DFT results

gray tin (tin), +3% [111] uniaxial strain | PBEsol | V/N: 35.2 Å^3/atom; vs expt.: unstrained Sn (Fd-3m): volume 34.19 Å³/atom (diffraction)
cubic GeSi₇ (space group P4̄3m) | LDA | V/N: 20.0 Å^3/atom